DFT results

1. GeSnO4 [Cmmm]: MS2 computed E<sub>g</sub> (direct) 1.323 eV
2. gamma-Ca<sub>2</sub>SiO<sub>4</sub>: rigid-ion Morse (force field) atomic volume 14 Å^3/atom; vs lab value: volume 13.81 Å³/atom (diffraction)
3. InS, sheet: PBEsol electron affinity (EA) 4.5 eV
4. KScZr<sub>2</sub>O<sub>6</sub> [#38], external pressure of 8 GPa: PBEsol longest K bond length in the first coordination shell 3.568 Å, change in cell volume -5.265 %